Pt5In3 (space group R3m), (10-11) surface | r²SCAN | surface energy: 1.23 J/m2
PtRbCs3Te (space group No. 26), (1 1 1) surface plane | r2SCAN+rVV10 | surface energy: 0.30 J/m2
AlScBeZnO5 (space group No. 7) | r²SCAN | computed least direct gap: 4.45 eV
CsLi2Sb (space group Cmcm) | r2SCAN+rVV10 | density: 3.33 g/cm³ | energy above competing phases: 40 meV/atom | cohesive energy: 2.37 eV/atom
Al2Ga4SbAs5 (space group No. 156) | r2SCAN+rVV10 | bulk modulus: 71 GPa
Mo6Re (space group C2/m) | r²SCAN | density: 11.64 g/cm³ | energy above competing phases: 32 meV/atom | cohesive energy: 5.88 eV/atom | states at Fermi level: 0.60 per eV per atom
Ti2Si2Se (space group No. 129) | r²SCAN (remark: the magnetic order is undecided) | magnetic moment: 0.00 μB/atom
GeSeCl2 (space group No. 33), (0 1 0) surface plane | r²SCAN | surface energy: 0.03 J/m2
V3Ge5As (space group No. 5) | r²SCAN | volume: 14.6 Å³/atom
Ta2Si (space group I4/mcm), (312) surface | r²SCAN | surface energy: 2.80 J/m2
NaZrPd6 (space group P4/mmm), (101) surface | r²SCAN | work function: 4.00 eV
TaNbBC (space group Cmcm), (010) surface | r²SCAN (remark: on the Nb side of (010), O nearest to Nb, H to B) | barrier to splitting adsorbed H2O in r2SCAN: 0.08 eV | transition-state energy for splitting H2O in r2SCAN: -0.84 eV
Ba4Mn4P8NO27 (space group No. 1) | r2SCAN+U | largest atomic moment: 4.17 μB | magnetisation: 0.18 T | lead of parallel spins over the best other order: -1.5 meV per magnetic atom
PbSn3(SO4)4F8 (space group P1) | r2SCAN+rVV10 | density-of-states mass of the electrons: 0.96 mₑ | density-of-states mass of the holes: 6.39 mₑ | electrons' least distance to the next band, among the states near their edge: 1.58 eV | electron mass in the lightest direction: 0.91 mₑ | electron mass in the heaviest direction: 1.20 mₑ | distance from the electrons' edge to the other spin's: 0.00 eV
PtSrO3 (space group No. 62) | HSE06 | computed least direct gap: 1.75 eV
P-phase NaNbO3 (space group Pbcm) | HSE06+D3 | computed least direct gap: 3.95 eV | computed band gap with spin-orbit coupling: 3.94 eV | density: 4.75 g/cm³ | energy above competing phases: -52 meV/atom [measured: smallest direct gap 4.45 eV (295 K, spectroscopic ellipsometry), band gap 3.48 eV, density 4.55 g/cm³ (orthorhombic)]
Li2BaSrGa2N4 (space group P21) | r²SCAN | shear modulus: 50 GPa | Young's modulus: 125 GPa
TiCaN2 (space group No. 122) | r²SCAN | magnetic moment: 0.00 μB/atom
double perovskite MgSr2TeO6 (space group No. 87), (1 0 1) surface plane | r²SCAN | surface energy: 1.37 J/m2
dialuminium titanium pentaoxide (space group No. 9), (3 1 0) surface plane | r²SCAN (remark: may be polar) | surface energy: 1.70 J/m2
VWC (space group Pna21), dilute O solute | r²SCAN | heat of solution of O on C's site: -1.49 eV | heat of solution of O on C's site at saturation: 2.32 eV | change of volume by one atom of O on C's site: -0.4 Å³
ZrPt5Al (space group C2/m), (20-1) surface | r²SCAN | work function: 4.72 eV
Bi6Rh2Ni (space group No. 8), (0 0 1) surface plane, sites: 2 | RPA, on RPBE's structures | adsorption energy of OH in the RPA: 0.67 eV
rhombohedral AlBiO3 | r2SCAN+rVV10 | volume: 11.0 Å³/atom
ScMg2KO4 (space group No. 10) | HSE06 | computed least direct gap: 5.91 eV
RhCu7Al6 (space group R-3m) | r²SCAN | shear modulus: 51 GPa | Young's modulus: 138 GPa
BiLa2O2 (space group No. 63) | r2SCAN+rVV10 | density: 7.38 g/cm³ | energy above competing phases: -89 meV/atom | cohesive energy: 6.30 eV/atom
Ga2Ni9Fe (space group No. 164), H_i | r²SCAN | binding energy of one added H atom: 0.18 eV | volume that one added H atom takes up: 1.8 Å³ | change of the cell's net moment with one H atom added: -0.63 μB | net moment lost on adding one H atom: 0.63 μB
Zn2NiAl2F14 (space group P-3) | r2SCAN+rVV10 | shear modulus: 18 GPa | Young's modulus: 43 GPa
Ir4Ni12Ge10BAs5 (space group No. 1), (0 0 1) surface plane, slab: large | r²SCAN | adsorption energy of H2O by r2SCAN: -0.47 eV | adsorption energy of NH3 by r2SCAN: -0.91 eV | adsorption energy of H2O less that of NH3 by r2SCAN: 0.44 eV
KPt5 (space group P6/mmm), (10-10) surface, another cut | r²SCAN | surface energy: 1.24 J/m2
ZnAgKSiO4 (space group No. 7) | HSE06 | volume: 14.1 Å³/atom